{"formula": "K2MoO4", "sg": "Fd-3m", "case": "V substituting for Mo, 25% V", "xc": "PBE0", "computed width of the largest electronic gap close to E_F [eV]": 4.159, "computed energy separation between the highest filled and lowest empty states [eV]": 1.780, "total magnetization of the cell [μ_B]": 1, "highest spin moment of any atom [μ_B]": 0.269}
{"formula": "cubic BP", "xc": "HSE06", "computed width of the largest electronic gap close to E_F [eV]": 1.974, "computed energy separation between the highest filled and lowest empty states [eV]": 1.974, "measured": "band gap 2.1 eV (indirect)"}
{"formula": "SnGeSSe", "sg": "R3m", "case": "neutral missing germanium atom, simulation box of 28 atoms", "xc": "HSE06", "computed width of the largest electronic gap close to E_F [eV]": 0.535, "computed energy separation between the highest filled and lowest empty states [eV]": 0.000}
{"formula": "CaZn2P2", "sg": "P-3m1", "xc": "PBE0@PBE", "computed width of the largest electronic gap close to E_F [eV]": 2.218, "computed energy separation between the highest filled and lowest empty states [eV]": 2.218}
{"formula": "GeSiO4", "sg": "I41md", "xc": "PBE+D3", "computed width of the largest electronic gap close to E_F [eV]": 2.881, "computed energy separation between the highest filled and lowest empty states [eV]": 2.881}
{"formula": "Cs2NaAlCl6", "sg": "Fm-3m", "case": "substitutional copper impurity at the sodium site, 1 out of 4", "xc": "LDA", "computed width of the largest electronic gap close to E_F [eV]": 3.185, "computed energy separation between the highest filled and lowest empty states [eV]": 3.185}
{"formula": "antifluorite Li2S", "sg": "Fm-3m", "xc": "HSE06", "computed width of the largest electronic gap close to E_F [eV]": 4.332, "computed energy separation between the highest filled and lowest empty states [eV]": 4.332}
{"formula": "MoSTe", "sg": "Cm", "case": "substitutional scandium impurity at the molybdenum site (site 1 of 3), 1 out of 9", "xc": "LDA", "computed width of the largest electronic gap close to E_F [eV]": 0.613, "computed energy separation between the highest filled and lowest empty states [eV]": 0.000}
{"formula": "AlInO3", "sg": "R3c", "case": "neutral hydrogen interstitial, simulation box of 40 atoms", "xc": "PBE+D3(BJ)", "computed width of the largest electronic gap close to E_F [eV]": 2.090, "computed energy separation between the highest filled and lowest empty states [eV]": 0.000}
{"formula": "GaAlAs2", "sg": "Pmn21", "xc": "r2SCAN", "computed width of the largest electronic gap close to E_F [eV]": 1.730, "computed energy separation between the highest filled and lowest empty states [eV]": 1.730}
{"formula": "Zn2InAl3O8", "sg": "Cm", "xc": "HSE06", "computed width of the largest electronic gap close to E_F [eV]": 3.860, "computed energy separation between the highest filled and lowest empty states [eV]": 3.860}
{"formula": "Sc2BiSbSe4Te2", "sg": "P1", "xc": "HSE06", "computed width of the largest electronic gap close to E_F [eV]": 0.927, "computed energy separation between the highest filled and lowest empty states [eV]": 0.927}
{"formula": "HfS2", "case": "neutral sulfur-on-hafnium antisite defect in a sheet, simulation box of 36 atoms", "xc": "HSE06@PBE", "computed width of the largest electronic gap close to E_F [eV]": 2.278, "computed energy separation between the highest filled and lowest empty states [eV]": 2.278}
{"formula": "Janus SnSSe", "sg": "P3m1", "case": "substitutional bromine impurity at the sulfur site, 1 out of 9", "xc": "optB88-vdW", "computed width of the largest electronic gap close to E_F [eV]": 0.892, "computed energy separation between the highest filled and lowest empty states [eV]": 0.000, "measured": "SnSSe (alloy, P-3m1): band gap 1.59 eV (nanostructure, diffuse reflectance)"}
{"formula": "MgScAlO4", "sg": "R3m", "xc": "RPBE", "computed width of the largest electronic gap close to E_F [eV]": 4.350, "computed energy separation between the highest filled and lowest empty states [eV]": 4.350}
{"formula": "columbite-type SnO2", "case": "substitutional antimony impurity at the tin site, 1 out of 8", "xc": "PBE", "computed width of the largest electronic gap close to E_F [eV]": 0.543, "computed energy separation between the highest filled and lowest empty states [eV]": 0.000, "measured": "SnO2 (Pbcn): band gap 3.74 eV (film, optical transmission)"}
{"formula": "InGa2AlO6", "sg": "Cm", "case": "neutral O vacancy (next to 2 Al, 1 Ga and 1 In), 30-atom cell", "xc": "PBE+D3", "computed width of the largest electronic gap close to E_F [eV]": 2.077, "computed energy separation between the highest filled and lowest empty states [eV]": 2.077}
{"formula": "HfZr2TiO8", "sg": "I-4", "case": "neutral hafnium-on-zirconium antisite defect (4-fold site), simulation box of 24 atoms", "xc": "HSE06", "computed width of the largest electronic gap close to E_F [eV]": 5.066, "computed energy separation between the highest filled and lowest empty states [eV]": 5.066}
{"formula": "Si5GeN8", "sg": "Cc", "case": "O substituting for N (site 8 of 8), 1 in 16", "xc": "LDA", "computed width of the largest electronic gap close to E_F [eV]": 3.602, "computed energy separation between the highest filled and lowest empty states [eV]": 0.000}
{"formula": "Mg3B2O6", "sg": "Pnnm", "xc": "PBE0@PBE", "computed width of the largest electronic gap close to E_F [eV]": 8.040, "computed energy separation between the highest filled and lowest empty states [eV]": 8.040}
{"formula": "InAlS3", "sg": "R-3", "case": "substitutional cadmium impurity at the indium site, 12.5% Cd doping", "xc": "HSE06+D3(BJ)", "computed width of the largest electronic gap close to E_F [eV]": 2.025, "computed energy separation between the highest filled and lowest empty states [eV]": 0.286, "highest spin moment of any atom [μ_B]": 0.088}
{"formula": "GaAlN2", "sg": "Pm", "case": "neutral gallium-on-aluminum antisite defect (site 2 of 4), simulation box of 32 atoms", "xc": "HSE06@PBE", "remark": "doubtful", "computed width of the largest electronic gap close to E_F [eV]": 4.207}
{"formula": "WMo3S6Se2", "sg": "P3m1", "xc": "SCAN", "computed width of the largest electronic gap close to E_F [eV]": 0.334, "computed energy separation between the highest filled and lowest empty states [eV]": 0.334}
{"formula": "rutile TiO2", "sg": "P42/mnm", "xc": "HSEsol", "computed width of the largest electronic gap close to E_F [eV]": 3.327, "computed energy separation between the highest filled and lowest empty states [eV]": 3.327, "measured": "band gap 3.0 eV (rutile, bulk)"}
{"formula": "InGa2N3", "sg": "P63mc", "case": "substitutional lead impurity at the indium site, 1 out of 6", "xc": "HSEsol", "computed width of the largest electronic gap close to E_F [eV]": 0.825, "computed energy separation between the highest filled and lowest empty states [eV]": 0.000}
{"formula": "WSSe", "case": "neutral missing selenium atom in a sheet, simulation box of 36 atoms", "xc": "HSE06@PBE", "computed width of the largest electronic gap close to E_F [eV]": 1.792, "computed energy separation between the highest filled and lowest empty states [eV]": 1.792}
{"formula": "Li4PH", "sg": "C2/c", "case": "neutral Li vacancy, 24-atom cell", "xc": "HSE06", "computed width of the largest electronic gap close to E_F [eV]": 0.705, "computed energy separation between the highest filled and lowest empty states [eV]": 0.000}
{"formula": "MgCd3O4", "sg": "Amm2", "case": "substitutional antimony impurity at the magnesium site, 1 out of 4", "xc": "LDA", "computed width of the largest electronic gap close to E_F [eV]": 0.850, "computed energy separation between the highest filled and lowest empty states [eV]": 0.000}
{"formula": "Hf2ZrTiO8", "sg": "I-4", "xc": "PBE", "computed width of the largest electronic gap close to E_F [eV]": 3.362, "computed energy separation between the highest filled and lowest empty states [eV]": 3.362}
{"formula": "zinc-blende AlP", "sg": "F-43m", "case": "As substituting for P, 1 in 27", "xc": "rev-vdW-DF2", "computed width of the largest electronic gap close to E_F [eV]": 1.685, "computed energy separation between the highest filled and lowest empty states [eV]": 1.685, "measured": "undoped AlP (F-43m): band gap 2.45 eV (300 K, indirect)"}
{"formula": "HfZr3O8", "sg": "Pmm2", "xc": "PBE0@PBE", "computed width of the largest electronic gap close to E_F [eV]": 6.876, "computed energy separation between the highest filled and lowest empty states [eV]": 6.876}
{"formula": "hexagonal CdTe", "xc": "PBE0", "computed width of the largest electronic gap close to E_F [eV]": 2.176, "computed energy separation between the highest filled and lowest empty states [eV]": 2.176, "measured": "CdTe (P63mc): band gap 1.47 eV (film, UV-Vis absorption)"}